Simulation summary

[DFT-PBEsol] monoclinic Al3Cu3Ag2 (C2/m): atomic volume = 14 Å³/atom
[optB88-vdW] Ta2Mo2SeTe7 (Pm): calculated electronic band gap = 0.0 eV
[DFT-PBEsol] orthorhombic FeCo (Cmmm), uniaxial strain ε = -1% along [001] (remark: doubtful): N(E) within ~0.2 eV of EF = 0.905 states/eV per atom, avg. Fermi velocity vF = 3.455 10⁵ m/s, ΔE vs. the undeformed cell = 0.948 meV/atom
[PET-OMat-S (machine-learned potential)] rhombohedral Zr4CN3 (R-3m), -1.2% (0001) biaxial strain: ΔE vs. the undeformed cell = 4.793 meV/atom, ⟨σ∥⟩ (tension positive) = -5.228 GPa
[PET-MAD-S 1.6 (machine-learned potential)] cubic VHgPb3P4 (P-43m), 2 GPa: atomic volume = 26 Å³/atom
[WC] orthorhombic B3As2Sb (Imm2): atomic volume = 15 Å³/atom
[PET-OMat-S (machine-learned potential)] MoCoCuAl6 (I4mm): atomic volume = 17 Å³/atom
[non-SCC DFTB (tight binding)] orthorhombic tridymite (SiO2) (C2221), +2% (001) biaxial strain: atomic volume = 14 Å³/atom [measured: unstrained SiO2 (C2221): volume = 15.08 Å³/atom (diffraction)]
[GLLB-SC] trigonal Ga2In6Se5S3 (P3m1), uniaxial strain ε = +3% along [1-100]: electron effective mass m* = 0.12 mₑ
[DFT-PBE] rhombohedral Zn2CdMg2O5 (R3m): directionally averaged hole effective mass (harmonic mean) = 0.947 mₑ
[optB86b-vdW] hexagonal MoTiSe4 (P-6m2), uniaxial ε_[0001] = +1.5%, ε⊥ = 0: N(E) within ~0.2 eV of EF = 0.223 states/eV per atom
[SevenNet-l3i5 (machine-learned potential)] rhombohedral Ga4PAsSb2 (R3m) (remark: without LO-TO splitting): top zone-centre optical mode = 333 1/cm
[DFT-PBE] rhombohedral TaLiO3 (R-3c): E_f = -2.7 eV atom⁻¹ [measured: TaLiO3 (rhombohedral, R3c): formation enthalpy = -1416 kJ/mol (powder, 298 K, oxide melt solution calorimetry with thermochemical cycle)]
[DFT-PBEsol] vacancy-ordered double perovskite HfCs2Cl6, -1.5% (110) biaxial strain (remark: doubtful): electron effective mass m* = 1.83 mₑ
[DFT-PBE] hexagonal WN (P-6m2): stiffness matrix element C13 = 262.9 GPa, stiffness matrix element C33 = 693.4 GPa, stiffness matrix element C44 = 108.6 GPa, Poisson's ratio (Hill) = 0.311, speed of sound (longitudinal, polycrystalline) = 6.134 km/s, transverse acoustic velocity vT in polycrystalline form = 3.212 km/s
[DFT-PBE] hexagonal CdMgLi2 (P63/mmc): calculated electronic band gap = 0.0 eV
[DFT (LDA)] KLiNb2S6 (R32): E_f = -1.0 eV atom⁻¹
[DFT (LDA)] monoclinic Mo2Ta2S5Te3 (Cm) (remark: doubtful): N(E) within ~0.4 eV of EF = 0.456 states/eV per atom
[DFT-PBEsol] tetragonal Zr2LaNaO6 (P4/mmm) (remark: doubtful): directionally averaged hole effective mass (harmonic mean) = 1.414 mₑ
[DFT-PBEsol] tetragonal TiPbSr2O6 (P4mm), uniaxial strain ε = -0.5% along [100]: directionally averaged hole effective mass (harmonic mean) = 1.431 mₑ
[MACE-MPA-0 (machine-learned potential)] LiF, uniaxial ε_[001] = +1%, ε⊥ = 0: ΔE vs. the undeformed cell = 0.296 meV/atom, σ (uniaxial, tension positive) = 1.082 GPa
[r²SCAN+D3(BJ)-ATM] cubic MgNaF3: lowest optical-branch frequency at the BZ center (negative for an imaginary mode) = -36.96 1/cm, average ε∞ = 1.875, static refractive index n(0) averaged over directions = 1.369, optical birefringence (extraordinary minus ordinary) = 0.000 [measured: MgNaF3 (Pnma): refractive index = 1.364 (at 589 nm, 298 K, mean refractive index in sodium light); MgNaF3 (neighborite, Pnma): size of the birefringence = 0.003 (at 589 nm)]
[DFT-PBEsol] orthorhombic AlInMn4B4 (Cmmm), ferromagnetic order: magnetic moment per atom = 0.1 Bohr magnetons per atom
[DFT-PBEsol] orthorhombic TiZrHfN3 (Imm2), -1.5% (001) biaxial strain: calculated electronic band gap = 0.0 eV
[DFT-PBE] orthorhombic Al4P2AsSb (Pmm2), 1.5 GPa (remark: doubtful): average ε∞ = 9.535, static refractive index n(0) averaged over directions = 3.088
[PBE+D3(BJ)] orthorhombic MoW3Se8 (Imm2), -1.6% (010) biaxial strain: unit-cell edge length a = 3.228 Å, b = 25.70 Å, c-axis lattice parameter = 5.591 Å, density = 9.158 g/cc, average nearest-neighbour interatomic distance = 2.524 Å, smallest first-neighbour distance of tungsten = 2.521 Å
[DFT (LDA)] LiBeP (P4/nmm), +1.5% biaxial strain in the (001) plane, other dimensions held: calculated Eg (direct) = 1.512 eV
[DFT-PBEsol] rhombohedral Hf2CN (R-3m): atomic volume = 12 Å³/atom
[DFT-PBE] orthorhombic Al2ScLaO6 (Imm2) (remark: without LO-TO splitting): top zone-centre optical mode = 723 1/cm
[revPBE] cotunnite-type CaH2: calculated Eg (direct) = 3.825 eV
[DFT-PBEsol] μ-phase Fe6Ta7: unit-cell edge length a = 4.891 Å, c-axis lattice parameter = 26.60 Å, density = 14.48 g/cc, average nearest-neighbour interatomic distance = 2.540 Å, smallest first-neighbour distance of tantalum = 2.526 Å, d_max from Ta to its first coordination shell = 3.118 Å
[DFT-PBEsol] In2PO5 (P-1), -1% biaxial strain in the (001) plane: d_max from O to its first coordination shell = 2.253 Å, strain along the (001) plane normal = 0.767 %